{"compound": "LiBaIrF6", "space_group": "P-31c", "method": "DFT-r2SCAN", "energy of formation [eV per atom]": -2.80}
{"compound": "MgSiF6", "space_group": "R-3", "method": "DD-r2SCANH", "calculated band gap [eV]": 14.98}
{"compound": "Sr2CdBiAs", "space_group": "Cmc21", "method": "r2SCAN+rVV10", "net moment [μB per atom]": 0.00}
{"compound": "Hf2Pt4InSn", "space_group": "P-3m1", "method": "DFT-r2SCAN", "shear modulus [GPa]": 59, "Young's modulus [GPa]": 161}
{"compound": "LiYSi", "space_group": "P6_3/mmc", "system": "(10-14) face", "method": "DFT-PBEsol", "surface energy [J/m²]": 1.14}
{"compound": "3C-GeC", "system": "temperature: 300", "method": "DFT-r2SCAN", "lattice thermal conductivity in its best direction at 300 K by the Boltzmann equation in r2SCAN [W/(m K)]": 286.77, "mean lattice thermal conductivity with one isotope of each element at 300 K by the Boltzmann equation in r2SCAN [W/(m K)]": 1172.32, "share of the heat-carrying phonons' scattering that is by four-phonon collisions at 300 K by the Boltzmann equation in r2SCAN [%]": 2.0, "free path beyond which half of the heat is carried at 300 K by the Boltzmann equation in r2SCAN [nm]": 436.2, "lattice thermal conductivity along a at 300 K by the Boltzmann equation in r2SCAN [W/(m K)]": 286.77, "lattice thermal conductivity along b at 300 K by the Boltzmann equation in r2SCAN [W/(m K)]": 286.77}
{"compound": "Bi2Ti3O9", "space_group": "Cc", "method": "r2SCANh", "net moment [μB per atom]": 0.00}
{"compound": "NaLi2Ca3Mg3SbAs2Te3", "space_group": "P31m", "method": "DFT-r2SCAN", "energy of formation [eV per atom]": -1.21}
{"compound": "Cr2GaB", "space_group": "P6_3/mmc", "method": "DFT-r2SCAN", "net moment [μB per atom]": 0.00}
{"compound": "Ag2Ni4Mn3Fe(PO4)6", "space_group": "C2", "method": "r2SCAN+U", "energy of formation [eV per atom]": -2.07}
{"compound": "Li2CN2", "space_group": "R-3", "method": "DFT-r2SCAN", "remark": "without LO-TO splitting", "top optical phonon [cm⁻¹]": 2127, "experiment": "Li2CN2 (I4/mmm): highest zone-centre phonon 2035 cm⁻¹ (powder, diffuse-reflectance FTIR)"}
{"compound": "LaIrAs", "space_group": "I4_1md", "method": "DFT-r2SCAN", "density [g/cm³]": 10.14, "energy above competing phases [meV/atom]": 52, "cohesive energy [eV/atom]": 5.80, "states at Fermi level [per eV per atom]": 0.52}
{"compound": "Ni4Se2ClO6F3", "space_group": "Pc", "system": "temperature: 300", "method": "Boltzmann equation in PET-OMat, on a structure that the potential relaxed and DFT didn't", "mean lattice thermal conductivity at 300 K by the Boltzmann equation in a learned potential [W/(m K)]": 2.20, "lattice thermal conductivity in its best direction at 300 K by the Boltzmann equation in a learned potential [W/(m K)]": 2.62, "lattice thermal conductivity in its worst direction at 300 K by the Boltzmann equation in a learned potential [W/(m K)]": 1.83, "ratio of the best direction's lattice thermal conductivity to the worst's at 300 K by the Boltzmann equation in a learned potential": 1.43, "mean lattice thermal conductivity with one isotope of each element at 300 K by the Boltzmann equation in a learned potential [W/(m K)]": 2.20, "mean width of the phonons, as a share of their frequency, at 300 K by the Boltzmann equation in a learned potential [%]": 2.99}
{"compound": "PdAu2Si2Se6", "space_group": "Pbam", "system": "temperature: 900, bands: hse06, carriers: holes, doping: 19", "method": "r2SCAN's bands fitted to HSE06's (with spin-orbit coupling)", "band gap of the bands used, in HSE06 with spin-orbit coupling [eV]": 2.11}
{"compound": "SrAu4Zn", "space_group": "P-6m2", "system": "(30-31) face", "method": "DFT-r2SCAN", "surface energy [J/m²]": 0.81}
{"compound": "β-In2Se3", "space_group": "R-3m", "method": "optB86b-vdW", "net moment [μB per atom]": 0.00}
{"compound": "CaY5P2S4", "space_group": "P-3m1", "method": "DFT-r2SCAN", "contrast of the reflectance between polarisations at 633 nm [points]": 15, "mean ε2 of the transitions between bands from 800 to 2500 nm": 16.2, "mean absorption of a small sphere in water from 700 to 1350 nm [μm² per μm³]": 34.8, "mean absorption of a small sphere in water from 400 to 700 nm [μm² per μm³]": 11.1}
{"compound": "InGaAl5Sb5As2", "space_group": "P1", "method": "DFT-r2SCAN", "net moment [μB per atom]": 0.00}
{"compound": "LaMg5Sb9Se9S11", "space_group": "P1", "method": "DFT-r2SCAN", "volume [Å³ per atom]": 27.5}
{"compound": "rock-salt GeAs", "method": "DFT-r2SCAN", "energy of formation [eV per atom]": 0.15}
{"compound": "Ga4GeSe4", "space_group": "Pa-3", "method": "r2SCAN, on the structure from HSEsol", "electronic permittivity in r2SCAN": 8.83}
{"compound": "Cu2CdSiTeSe3", "space_group": "Cm", "method": "DFT-r2SCAN", "density [g/cm³]": 5.53, "energy above competing phases [meV/atom]": 21, "cohesive energy [eV/atom]": 3.32}
{"compound": "KNaCu6S4", "space_group": "P-3m1", "method": "r2SCAN+rVV10", "volume [Å³ per atom]": 21.2}
{"compound": "HfNbP", "space_group": "Pnma", "method": "DFT-r2SCAN", "shear modulus [GPa]": 108, "Young's modulus [GPa]": 272}
{"compound": "CsSrH3", "space_group": "Pm-3m", "method": "r2SCAN+rVV10", "change of the mean refractive index with pressure [10⁻³ per GPa]": 19.64, "largest stress-optic coefficient [per TPa]": 2.66, "largest acousto-optic figure of merit for longitudinal sound [10⁻¹⁵ s³/kg]": 5.60, "largest Brillouin figure n⁷p²/ρv [10⁻⁹ m² s/kg]": 125.8}
{"compound": "VSi2N4", "space_group": "P6_3/mmc", "method": "r2SCAN+rVV10", "shear modulus [GPa]": 91, "Young's modulus [GPa]": 222}
{"compound": "RbK2CoV2O8", "space_group": "C2/m", "method": "r2SCAN+rVV10", "remark": "the magnetic order is undecided", "largest atomic moment [μB]": 2.93, "magnetisation [T]": 0.23, "lead of parallel spins over the best other order [meV per magnetic atom]": 1}
{"compound": "CdZnSb4", "space_group": "P2_12_12_1", "method": "AMSET without the carriers' screening of phonons (r2SCAN's bands fitted to HSE06's, with spin-orbit coupling)", "Seebeck coefficient with 10¹⁹ electrons per cm³ at 600 K by AMSET [μV/K]": -410, "rate at which polar phonons scatter electrons in the pure crystal at 600 K [per ps]": 19.6}
{"compound": "Mn5Ni", "space_group": "Amm2", "method": "DFT-r2SCAN", "shear modulus [GPa]": 58, "Young's modulus [GPa]": 144}
{"compound": "orthorhombic Ba2SiO4", "method": "r2SCAN0", "calculated band gap [eV]": 7.55}
{"compound": "ScZr", "space_group": "P-6m2", "method": "DFT-r2SCAN", "shear modulus [GPa]": 41, "Young's modulus [GPa]": 104}
{"compound": "MgZn4S5", "space_group": "Imm2", "method": "r2SCAN+rVV10", "bulk modulus [GPa]": 77}